HSE06 predicts that Cd2PbSe4Zn (Pm, monoclinic) (-2.4% equibiaxial strain in (001)) has a calculated energy band gap of 1.59 eV.
PBEsol gives beta-zinc molybdate (remark: without LO-TO splitting) a top zone-centre optical mode of 859 cm^-1. As measured, it has a highest zone-centre phonon of 878 cm⁻¹ (powder, FT-Raman).
HSE03 predicts that AgNPtSr2 (P4/mmm, tetragonal) has a wavenumber of the lowest-lying optical phonon at the Brillouin zone centre (negative if imaginary) of 44.27 cm^-1.
r2SCAN predicts that As4BIn4Sb (R3m, rhombohedral) has a mass density of 5.499 g/cm^3, a mean nearest-neighbour (NN) spacing of 2.502 Å, a lattice parameter a of 4.226 Å, a unit-cell parameter c of 52.23 Å and a mean B-site bond distance (CN = 4) of 2.396 Å.
r²SCAN+rVV10 predicts that CuHf2Ir (Fm-3m, cubic) (same cell size and shape as Hf2FeCu) has a near-Fermi-level density of states (DOS, window half-width ≈ 0.2 eV) of 0.595 states/eV per atom and a mean Fermi speed of 4.530 10⁵ m/s.
PBEsol predicts that BaLi4P2 (R-3m, rhombohedral) has an incompressibility of 42 GPa.
PET-OMAD-S (machine-learned potential) predicts that CoCs2FS2 (P-3m1, trigonal) (remark: without LO-TO splitting) has a top zone-centre optical mode of 326 cm^-1.
PBEsol gives AgScSeTe (R-3m, rhombohedral) (under an applied pressure of 0.5 GPa) (remark: doubtful) a low-frequency dielectric constant of 25.9.